First-principles data

Crystal & Space group & System & Functional & Result \\
\hline
(100)-oriented orthorhombic Mo2P surface & Pnma, orthorhombic & - & DFT (r2SCAN) & surface energy 2.21 J/m² \\
CaLa2Cu2Zn4 & Cmmm & - & DFT-PBEsol & formation energy -0.24 eV per atom \\
hexagonal ZnV2TiC2 & P6_3/mmc, hexagonal & compare: mixture & RPBE against the same mixture relaxed again & energy in RPBE above the mixture of its competing phases -3 meV per atom \\
Mg4Ir6PtAs6 & Im-3m & (111) surface & DFT (r2SCAN) & surface energy 1.00 J/m² \\
rhombohedral YBO3 & R-3c, rhombohedral & - & DFT (r2SCAN) & density 4.13 g/cm³; energy above competing phases 32 meV/atom; cohesive energy 7.11 eV/atom \\
Mo2CuZn2Ga & C2/m & - & DFT (r2SCAN) & formation energy -0.06 eV per atom \\
(102)-oriented triclinic MoAs2S surface & P-1, triclinic & - & DFT (r2SCAN) & surface energy 0.49 J/m² \\
(01-12)-oriented rhombohedral AlBe8Cu3 surface & R3m, rhombohedral & slab: large & DFT (r2SCAN) & adsorption energy of Cl by r2SCAN -1.91 eV; adsorption energy of OH by r2SCAN -2.30 eV; adsorption energy of Cl less that of OH by r2SCAN 0.39 eV \\
HgCdIn4Se8 & F-43m & - & r2SCAN+rVV10 & density 6.30 g/cm³; energy above competing phases 5 meV/atom; cohesive energy 3.09 eV/atom \\
orthorhombic Sr4SiTeS & I2_12_12_1, orthorhombic & - & hybrid DFT (HSE06) & calculated least direct gap 1.24 eV \\
trigonal Bi3SBr7 & P3m1, trigonal & - & r2SCAN+D4 & calculated band gap 2.58 eV \\
monoclinic InScAgLiO4 & P2_1/m, monoclinic & - & DFT (r2SCAN) & net magnetic moment 0.00 μB per atom \\
orthorhombic La3Na11H8O6 & Cmmm, orthorhombic & - & an estimate of Ce³⁺'s light (PBEsol ΔSCF and a learned potential's force constants) & estimated Stokes shift of Ce³⁺ 0.31 eV; estimated width of each of Ce³⁺'s two emission bands at 300 K 267 meV \\
tetragonal Bi7AlPd16 & I4mm, tetragonal & - & DFT (r2SCAN) & density 12.16 g/cm³; cohesive energy 3.82 eV/atom; states at Fermi level 0.376 per eV per atom \\
AlV2O6(OH) & Cmmm & - & DFT (r2SCAN) & hole self-trapping energy 0.83 eV; depth of the self-trapped hole's level 1.89 eV; depth of the level of a hole self-trapped on O 1.89 eV \\
tetragonal MgSrGe & P4/nmm, tetragonal & - & DFT (r2SCAN) & mean surface energy of the equilibrium shape 0.67 J/m²; share of the equilibrium shape on its main form of face 37 %; flatness of the equilibrium shape 1.74; elongation of the equilibrium shape 1; sphericity of the equilibrium shape 0.88; formation energy of a 5 nm particle -0.491 eV per atom \\